Calculated properties

Within LDA, Ge2Sc2Te5 (P-3m1, No. 164) is found to have an average volume per atom of 27.1 Å³/atom.
diamond cubic Si (Fd-3m, No. 227) was studied in WC, where its average volume per atom equals 20.4 Å³/atom. In the lab, Si (Fd-3m) shows a volume of 20.02 Å³/atom (298 K, diffraction).
B2AsSb (R3m, No. 160) was studied in GGA-PBEsol, where its average volume per atom equals 15.8 Å³/atom.
tetragonal LaC2 (I4/mmm, No. 139) was studied in LDA, where its average volume per atom equals 16.2 Å³/atom. As measured, it has a volume of 16.95 Å³/atom (diffraction).
Within r2SCAN+D3(BJ), InGaSe2 (P-3m1) is found to have an average volume per atom of 27.0 Å³/atom.
Within MACE-MPA-0 (machine-learned potential), KSn4P3O12 (R3c, No. 161) is found to have an average volume per atom of 18.4 Å³/atom. In the lab, it shows a volume of 16.74 Å³/atom (293 K, diffraction).
SnMoO5 (Pmc21, No. 26) was studied in PET-OMAD-S (machine-learned potential), where its average volume per atom equals 15.9 Å³/atom.
ZrAs2 (Pnma) was studied in GGA-PBE, where its average volume per atom equals 19.4 Å³/atom. In experiments on it, the volume is 18.87 Å³/atom (diffraction).
KNaTiO3 (C2/c, No. 15) was studied in GGA-PBEsol, where its average volume per atom equals 14.2 Å³/atom.
wurtzite LiCl was studied in MACE-MPA-0 (machine-learned potential), where its average volume per atom equals 21.5 Å³/atom. In experiments on LiCl (Fm-3m), the volume is 17.00 Å³/atom (diffraction).
Within PET-OMAD-S (machine-learned potential), ScAlN2 (Pmn21, No. 31) is found to have an average volume per atom of 11.6 Å³/atom.
L12 LaSn3 was studied in MACE-MPA-0 (machine-learned potential), where its average volume per atom equals 27.7 Å³/atom. Measurements on LaSn3 (Pm-3m) find a volume of 27.34 Å³/atom (diffraction).